Computed values

r²SCAN+rVV10 run on hexagonal Si2N3H [P63/m] finished: V/N = 12 Å³/atom
r²SCAN run on K2Ba2Fe3Ru5As4P4 [P1] finished: V/N = 21 Å³/atom
r²SCAN+rVV10 run on rhombohedral Pb2SbF [R-3m] finished: density = 9.07 g/cc, energy above the convex hull of competing phases = 120 meV atom⁻¹, cohesive energy of the solid = 3.35 eV per atom, DOS at the Fermi level = 0.05 per eV per atom
r²SCAN+rVV10 run on Ta(CN2)N [P-6m2] finished: ΔH_f = -0.5 eV per atom
r²SCAN run on orthorhombic FeCo2Al8 [Immm] finished: V/N = 14 Å³/atom
r²SCAN run on orthorhombic NiCo2S6 [Pbca] finished: V/N = 14 Å³/atom
r²SCAN+U+rVV10 run on triclinic CoSnF7 [P-1] finished: V/N = 12 Å³/atom
r²SCAN+rVV10 run on SbAs [Pbam], (100) surface finished: surface energy γ = 0.2 J m⁻²
HSE run on triclinic Ca10Al6Si13N30 [P1] finished: calculated VBM–CBM gap = 3.1 eV
r²SCAN+rVV10 run on orthorhombic FeNi2Bi [Amm2] finished: density = 9.58 g/cc, energy above the convex hull of competing phases = 65 meV atom⁻¹, cohesive energy of the solid = 4.35 eV per atom, DOS at the Fermi level = 0.54 per eV per atom
r²SCAN run on orthorhombic Pd3InSi4 [Imm2] finished: V/N = 18 Å³/atom
r²SCAN run on rhombohedral TiMn2 [R-3m] finished: magnetic moment = 0.6 μB per atom
r²SCAN run on rhombohedral NdTi5Sb [R3m] (remark: 4f moments left out) finished: largest atomic magnetic moment = 1.24 Bohr magnetons, spontaneous magnetization = 0.00 T, modulus of the electron spin polarization P(E_F) = 0.00 %, E(lowest non-FM order) − E(FM) = -7 meV per magnetic atom
r²SCAN run on tetragonal ThCo2Si2 [I4/mmm] finished: bulk modulus B = 157 GPa
r²SCAN+U run on monoclinic Zn3Co2MnO6 [Pm] (remark: the magnetic order is undecided) finished: largest atomic magnetic moment = 3.96 Bohr magnetons, spontaneous magnetization = 0.00 T, E(lowest non-FM order) − E(FM) = -87 meV per magnetic atom
r²SCANh run on rhombohedral TiP2Se6 [R3] finished: calculated direct band gap = 2.08 eV, calculated E_g (with SOC) = 1.97 eV, density = 3.94 g/cc, energy above the convex hull of competing phases = -45 meV atom⁻¹
G0W0 with spin-orbit coupling run on triclinic CsBi2VO6 [P-1] finished: calculated VBM–CBM gap = 3.9 eV
r²SCAN+rVV10 run on (0001)-oriented trigonal VTe2 surface [P-3m1] finished: work function Φ = 5.2 eV; vs observed: VTe2 (P-3m1): work function = 4.7 eV (film, 1 layer, (001) face, 300 K, synchrotron photoemission)
r²SCAN run on trigonal KTiCd5 [P3m1] finished: V/N = 24 Å³/atom
G₀W₀@r²SCAN (with r²SCAN's spin-orbit coupling added) run on tetragonal PbF2 [P42/mnm] finished: calculated E_g^dir (G0W0+SOC) = 5.86 eV, calculated energy of the minimum direct gap above E_g in G₀W₀ with SO coupling = 0.08 eV
r²SCAN run on rhombohedral Mg6Ti8N7 [R-3m] finished: density = 3.76 g/cc, energy above the convex hull of competing phases = 45 meV atom⁻¹, cohesive energy of the solid = 5.17 eV per atom, DOS at the Fermi level = 0.40 per eV per atom
r²SCAN run on orthorhombic InNb3O6 [Cmcm] finished: largest atomic magnetic moment = 0.23 Bohr magnetons, spontaneous magnetization = 0.00 T, modulus of the electron spin polarization P(E_F) = 0.00 %, E(lowest non-FM order) − E(FM) = -10 meV per magnetic atom
DD-RSH-CAM with spin-orbit coupling run on PtP2S6 [C2/m] finished: calculated E_g^dir − E_g (DD-RSH-CAM) = 0.22 eV
r²SCAN run on Mn2AuAl [F-43m] finished: V/N = 15 Å³/atom
r²SCAN+rVV10 run on monoclinic FeSc2Te4 [P2/m] finished: V/N = 28 Å³/atom
r²SCAN+rVV10 run on Zn2SiO3Se [I4/mmm] finished: density = 4.22 g/cc, cohesive energy of the solid = 4.74 eV per atom
r²SCAN run on FePtIrTe5 [P3m1] finished: largest atomic magnetic moment = 3.30 Bohr magnetons, spontaneous magnetization = 0.00 T, modulus of the electron spin polarization P(E_F) = 0.00 %, E(lowest non-FM order) − E(FM) = -221 meV per magnetic atom
r²SCAN+DMFT at 600 K with a fixed double counting run on cubic YMgCo4 [F-43m], double counting: fixed, bands: r2scan, kelvin: 600 finished: magnetic-ion PDOS normalized to the total DOS at the poorer DMFT gap edge (0 when the gap is absent or determined by a wide band) = 0.00 %
r²SCAN run on tetragonal Nd4Ru2O9 [P-4] finished: density = 7.02 g/cc, energy above the convex hull of competing phases = 101 meV atom⁻¹
r²SCAN run on triclinic SrIn2WTe6 [P1] finished: ΔH_f = -0.7 eV per atom
r²SCAN run on Fe2TaAl [P3m1], (0001) surface finished: surface energy γ = 2.3 J m⁻²
r²SCAN run on orthorhombic GeMoO4 [Amm2] finished: ΔH_f = -1.8 eV per atom